According to HSE06, cubic AcGaO3 in Pm-3m has a computed energy gap of 4.94 eV.
According to r²SCAN, monoclinic As2K4Se5 in P21/c has a mean atomic volume of 32.9 Å³ per atom.
According to r²SCAN, tetragonal O6Sc2W (201) in P42/mnm has a surface energy σ of 1.21 J m-2.
According to r²SCAN+rVV10, monoclinic As2Cd (100) in P21/c has a surface energy σ of 0.45 J m-2.
In the lab, Ca2Nb2O7 (P21) shows a volume of 12.75 Å³/atom (diffraction). According to HSE06, monoclinic Ca2Nb2O7 in P21 has a mean atomic volume of 12.7 Å³ per atom.
In experiments on Bi3La4 (I-43d), the band gap is 0 eV (anti-Th3P4 type, a metal, no gap). According to r²SCAN+rVV10, cubic Bi3La4 in I-43d has a computed energy gap of 0.00 eV.
Experimentally, CoO4S (Cmcm) has a formation enthalpy of -888 kJ/mol (powder, 298.15 K, calorimetry). According to r²SCAN, alpha-CoO4S has a formation energy of -1.41 eV atom⁻¹.
At the r²SCAN level, orthorhombic GaPtTm in Pnma shows a G of 36 GPa and a modulus of elasticity of 100 GPa.
According to r²SCAN, trigonal K3O14V5 in P31m has a bulk modulus B of 44 GPa.
According to r²SCAN, monoclinic BCuF5 (110) in C2/c has an energy of oxygen adsorption with the regularized-restored SCAN (r²SCAN) functional of 4.607 eV, a *OOH adsorption energy ΔE from r2SCAN of 4.36 eV and a difference in adsorption energy (O minus OOH) at the r2SCAN level of 0.24 eV.
At the HSE06 with spin-orbit coupling level, chalcopyrite As2SiZn in I-42d shows an E_g,dir − E_g (HSE06+SOC) of 0.00 eV and a spin–orbit lowering of the HSE06 gap E_g of 0.07 eV.
At the RPBE level, trigonal AlW2 (01-11) in P-3m1 (remark: on (01−11), next to W, at a higher saddle than the lowest, with the bond at 1.22 Å) shows a N2 dissociation TS energy (RPBE) of 0.142 eV.
According to r²SCAN, monoclinic Mg2Nb2NiO8 (100) in C2/c has an ionization energy of 5.89 eV.
At the r²SCAN level, triclinic AgGa7O28Si8 (1-11) in P1 shows a surface energy σ of 0.97 J m-2.
According to r²SCAN, interstitial C in V3GaC2 in P63/mmc has an interstitial carbon binding energy of -2.28 eV, a volume change on inserting one C atom of 7.0 Å3 and a total magnetic moment of the cell with one extra C atom relative to the pristine cell of 0.00 Bohr magnetons.
According to r²SCAN+rVV10, against HSE06's band edges, Fe on Si's site in CdI2-type SiS2 in P-3m1 has a donor level below the CBM of 1.92 eV, an acceptor ionisation energy (E_A − E_V) of 1.23 eV and a depth of the deepest CTL from the closest band edge of 0.99 eV.
At the r²SCAN level, the (114) surface of TaNi3Ir4 in I4/mmm shows a WF of 5.12 eV.
According to derived from HSE06, and from the study of self-trapping (r²SCAN+rVV10, with the carrier's self-interaction removed), with any spin-orbit correction, monoclinic C3H4O2N2 in C2/c has a computed band gap (including any spin-orbit correction) minus the self-trapped hole level depth of 4.33 eV.
At the HSE06 level, triclinic K4O5U in P-1 shows a computed direct band gap of 4.17 eV, a computed band gap in the presence of spin-orbit coupling of 3.85 eV, a calculated density of 4.34 g/cm^3 and an energy relative to the most stable decomposition products of -38 meV atom⁻¹.
According to r²SCAN+U, at the ground state's structure, La3AcO4Cl4 in Pmm2 has a predicted Ce³⁺ 5d level position below the host CBM of -0.11 eV.
According to r²SCAN+rVV10, the (010) surface of Hg2CdTe2Se in Imm2 has an ionization energy of 5.33 eV.
According to r²SCAN, monoclinic C16Si15W in Cm has a mean atomic volume of 10.6 Å³ per atom.
At the r²SCAN level, MnNiP2 in Pmc21 (no spin) shows a bulk modulus B of 191 GPa.
At the derived from HSE06, and from the study of self-trapping (r²SCAN+rVV10, with the carrier's self-interaction removed), with any spin-orbit correction level, beta-GeS2 in P21/c shows a computed band gap (including any spin-orbit correction) minus the self-trapped hole level depth of 3.07 eV.
At the r²SCAN+rVV10 level, orthorhombic Co2In4Sc5 in Pbam shows a computed energy gap of 0.00 eV.
At the r²SCAN+rVV10 level, Ti7VN8 in Fm-3m shows a magnetic moment of 0.07 μB/atom.
At the r²SCAN level, hexagonal RhSnTb (20-21) in P-62m shows a surface energy σ of 1.28 J m-2.
At the the study of adsorption in HSE06 (starting from r²SCAN's structures) level, orthorhombic Ag3Ca4In (001) in Pmm2 shows an E_ad of S using HSE06 of -2.448 eV.
At the PBEsol ΔSCF, scaled to measurement level, rhombohedral CaMgS2 in R-3m shows an estimated E_abs (Ce³⁺, lowest 4f→5d) of 2.78 eV.
According to r²SCAN, rhombohedral O12TeY6 in R-3 has a mean atomic volume of 13.6 Å³ per atom.
At the r²SCAN+rVV10 level, lautite (AsCuS) shows an elongation of the Wulff polyhedron of 1.04, a flatness of the Wulff polyhedron of 1.08, a fraction of the Wulff shape covered by the predominant {hkl} family of 19 %, an average surface energy γ_avg of the Wulff particle of 0.629 J m-2, a formation energy at a particle size of 5 nm of -0.142 eV atom⁻¹ and a Wadell sphericity of the Wulff polyhedron of 0.96.
According to the study of adsorption in HSE06 (starting from r²SCAN+rVV10's structures), antiperovskite InLa3O (111) has an E_ad of O using HSE06 of -3.52 eV.